Simulation summary

formula  space group  case  method  remark  result  measured
MoMnAs2  Pmn21  -  r²SCAN  -  net spin moment 0.77 μB/atom  -
rutile GeO$_2$  P4$_2$/mnm, #136  -  r²SCAN  -  formation energy from the elements -1.81 eV per atom  formation enthalpy = -580 kJ/mol (α, tetragonal)
Pd3Te4  C2/m  interstitial H  r²SCAN  -  E$_b$ of one added H atom -0.79 eV; relaxation volume of one H interstitial 5.9 Å3; net cell magnetic moment change ΔM for one added H atom 0.00 μ_B  -
In$_2$CaI$_8$  C2/m, #12  -  r2SCAN+rVV10  -  net spin moment 0.00 μB/atom  -
Co$_2$Fe$_3$ (1 1 0) surface  I4/mmm, #139  -  r²SCAN  -  vacuum work function 4.89 eV  -
RbLiCeO3  Cmcm  -  r²SCAN  -  formation energy from the elements -2.72 eV per atom  -
NiSc$_3$Si$_3$  C2/m, #12  -  PBEsol  -  net spin moment 0.00 μB/atom  -
Nb$_3$AsTe$_3$  P6$_3$/m, #176  -  r²SCAN  -  V/N 24.4 A^3/atom  -
Rb$_6$Si$_{10}$O$_{23}$  Amm2, #38  -  r2SCAN+rVV10  -  V/N 15.4 A^3/atom  volume = 15.73 Å³/atom (diffraction)
β-Cu$_3$Ti  -  -  r²SCAN  -  V/N 12.6 A^3/atom  -
ordered Rb$_{0.25}$Na$_{0.75}$Ag$_2$  R3m, #160  -  r²SCAN  -  modulus of rigidity 19 GPa; modulus of elasticity 50 GPa  -
Sn$_2$O$_3$  P2$_1$/c, #14  -  optB86b-vdW  -  sliding barrier ΔE$_{slide}$ 9.91 meV/Å²  -
Mn$_3$Li$_4$Cl$_{10}$  C2/m, #12  -  r2SCAN+U+rVV10  the magnetic order is undecided  net spin moment 0.29 μB/atom  -
Co$_2$Fe$_2$YB  Cmmm, #65  -  r²SCAN  -  net spin moment 0.00 μB/atom  Co2Fe2YB (P6/mmm): saturation moment per atom = 0.917 μB
InZnIr (1 0 2) surface  Pnma, #62  -  r²SCAN  -  vacuum work function 4.20 eV  -
SbSiTe3  R-3  (0001) surface  r²SCAN  -  E$_{vac}$ − E$_{VBM}$ 5.04 eV  -
Sc2TeSe  R3m  -  r²SCAN  -  α$_V$/3 at 300 K (r2SCAN, full QHA) 14.1 ppm/°C; degree of cancellation of the positive thermal expansivity contribution by negative-γ phonon modes at T = 300 K (r2SCAN meta-GGA) 0.00 %  -
TaAl$_3$LaSr$_3$O$_{12}$  Amm2, #38  -  r²SCAN  the magnetic order is undecided  net spin moment 0.05 μB/atom  -
Ir$_7$CdMg$_8$F$_{48}$  R$\bar{3}$, #148  -  r²SCAN  -  theoretical band gap E$_g$ 0.00 eV  -
GaIn$_{20}$Bi$_{11}$Se$_{48}$  F222, #22  -  HSEsol  -  V/N 28.0 A^3/atom  -
C$_4$H$_4$I$_2$  P$\bar{1}$, #2  -  r2SCAN+rVV10  -  formation energy from the elements 0.17 eV per atom  -
Rh$_2$TaMg (1 1 0) surface  P4/mmm, #123  -  r²SCAN  -  vacuum work function 4.39 eV  -
Co$_2$Fe (1 0 3) surface  P4/mmm, #123  -  r²SCAN  -  vacuum work function 4.84 eV  -
AlGa$_2$Ti$_4$Ge$_5$  I$\bar{4}$m2, #119  -  r²SCAN  -  net spin moment 0.00 μB/atom  -
In$_3$ScS$_6$  R3, #146  -  r2SCANh  -  theoretical band gap E$_g$ 2.49 eV  -
ZnCu$_2$SiTe$_2$S$_2$ (1 0 1) surface  C2, #5  -  r²SCAN  -  surface energy 0.42 J/m2  -
MnSrNa$_3$N$_3$  P$\bar{3}$1m, #162  -  r²SCAN  the magnetic order is undecided  maximum magnetic moment on an individual atom 0.83 μ_B; saturation magnetisation μ_0M_s 0.08 T; magnitude of the spin polarization at the Fermi level 97 %; lowest energy among non-FM spin configurations, referenced to FM -7 meV per magnetic atom  -
Ni$_4$Co$_4$Fe  I4/mmm, #139  -  r²SCAN  -  formation energy from the elements -0.02 eV per atom  -
CuMg2InS4  I-42m  -  HSE06  -  net spin moment 0.00 μB/atom  -
SnCa$_7$Sb$_2$O$_2$  I4mm, #107  no spin  r²SCAN  -  mass density 3.77 g/cm³; cohesive energy E$_c$ 4.17 eV per atom  -
M'-TaTmO$_4$  -  -  r²SCAN  -  mass density 9.68 g/cm³; E$_{compound}$ − E$_{competing}$ phases -68 meV per atom  -
Bi$_3$Sr$_2$  Pnna, #52  -  r²SCAN  -  mass density 7.44 g/cm³; E$_{compound}$ − E$_{competing}$ phases -10 meV per atom; cohesive energy E$_c$ 2.93 eV per atom; electronic density of states at the Fermi level N(E$_F$) 0.26 per eV per atom  -